{"formula": "chalcopyrite copper gallium disulfide", "sg": "I-42d", "case": "-3% [110] uniaxial strain", "xc": "r2SCAN", "hole mass (harmonic mean over directions) [m_e]": 0.514, "energy relative to the unstrained cell [meV/atom]": 5.759, "uniaxial stress, positive in tension [GPa]": -3.285, "experiment": "unstrained CuGaS2 (I-42d): hole mass = 0.69 m_e (single crystal, Hall-effect analysis)"}
{"formula": "LiH4PCO3", "sg": "P21/c", "case": "+1.2% uniaxial strain along [010]", "xc": "HSE06+D3(BJ)", "remark": "doubtful: the cell may not be fully relaxed", "hole mass (harmonic mean over directions) [m_e]": 3.688, "energy relative to the unstrained cell [meV/atom]": 0.191, "uniaxial stress, positive in tension [GPa]": 0.394}
{"formula": "monoclinic aluminium niobate", "case": "+1.6% strain along the [010] axis, no transverse cell relaxation", "xc": "r²SCAN+rVV10", "remark": "doubtful", "hole mass (harmonic mean over directions) [m_e]": 3.058}
{"formula": "HgO", "sg": "P3221", "case": "+1.5% biaxial strain in the (10-10) plane, other dimensions held", "xc": "vdW-DF-C09", "remark": "doubtful", "hole mass (harmonic mean over directions) [m_e]": 1.219}
{"formula": "ordered Al0.5In0.5SiTe3", "sg": "P312", "xc": "HSE03", "remark": "doubtful", "hole mass (harmonic mean over directions) [m_e]": 0.391}
{"formula": "SnSe", "sg": "I4/m", "xc": "PBEsol", "hole mass (harmonic mean over directions) [m_e]": 0.267, "experiment": "SnSe (Pnma): hole mass = 0.35 m_e (photoemission)"}
{"formula": "Al3NO7", "sg": "R3m", "xc": "HSE06", "remark": "doubtful", "hole mass (harmonic mean over directions) [m_e]": 2.999}
{"formula": "In2NiO6Sn", "sg": "R3", "xc": "r²SCAN+rVV10", "remark": "doubtful", "hole mass (harmonic mean over directions) [m_e]": 2.283}
{"formula": "NaC9H7O7", "sg": "P-1", "case": "-0.5% uniaxial strain along [001]", "xc": "r²SCAN+D3(BJ)", "remark": "doubtful", "hole mass (harmonic mean over directions) [m_e]": 2.460}
{"formula": "AlLa2LuO6", "sg": "Pm", "case": "-1% [001] uniaxial strain", "xc": "WC", "remark": "doubtful", "hole mass (harmonic mean over directions) [m_e]": 1.950}
{"formula": "1T-CCl2Sc2", "sg": "P-3m1", "xc": "LDA", "hole mass (harmonic mean over directions) [m_e]": 0.940}
{"formula": "C6H8O4", "sg": "P1", "case": "at 4 GPa", "xc": "HISS", "remark": "doubtful", "hole mass (harmonic mean over directions) [m_e]": 2.847}
{"formula": "barium copper sulfur fluoride", "sg": "P4/nmm", "xc": "r²SCAN+D3(BJ)", "hole mass (harmonic mean over directions) [m_e]": 1.036}
{"formula": "C2H12Ga2N2", "sg": "P2_1/c", "xc": "rVV10", "remark": "doubtful", "hole mass (harmonic mean over directions) [m_e]": 2.193}
{"formula": "BiCdFO2", "sg": "P2_1/m", "xc": "r²SCAN+D3(BJ)", "hole mass (harmonic mean over directions) [m_e]": 1.518}
{"formula": "LuMg2O6Sb", "sg": "C2/m", "xc": "PBEsol", "remark": "doubtful", "hole mass (harmonic mean over directions) [m_e]": 2.196}
{"formula": "C12H8O2S", "sg": "C2/c", "case": "under 1.5 GPa", "xc": "rVV10", "hole mass (harmonic mean over directions) [m_e]": 2.448}
{"formula": "C3H12InN", "sg": "R3m", "xc": "rVV10", "remark": "doubtful", "hole mass (harmonic mean over directions) [m_e]": 2.453}
{"formula": "ordered Ta1.5Nb0.5O3", "sg": "P-1", "case": "-1.2% [100] uniaxial strain", "xc": "PBEsol", "hole mass (harmonic mean over directions) [m_e]": 2.611, "energy relative to the unstrained cell [meV/atom]": 1.661, "uniaxial stress, positive in tension [GPa]": -3.068}
{"formula": "InS6Y3", "sg": "Cmc2_1", "xc": "LAK", "remark": "doubtful", "hole mass (harmonic mean over directions) [m_e]": 0.725}
{"formula": "C4H4N8", "sg": "P2_1/c", "xc": "PBEsol+D3(BJ)", "remark": "doubtful", "hole mass (harmonic mean over directions) [m_e]": 3.709}
{"formula": "Al3CrHg2O8", "sg": "R-3m", "xc": "r2SCAN", "remark": "doubtful", "hole mass (harmonic mean over directions) [m_e]": 3.242}
{"formula": "Nb2Pd3S8", "sg": "P-3m1", "xc": "HSE06+D3(BJ)", "remark": "doubtful", "hole mass (harmonic mean over directions) [m_e]": 1.726}
{"formula": "C5H3BrN2O2", "sg": "P1", "case": "under 4 GPa", "xc": "r²SCAN+D3(BJ)", "remark": "doubtful", "hole mass (harmonic mean over directions) [m_e]": 2.027}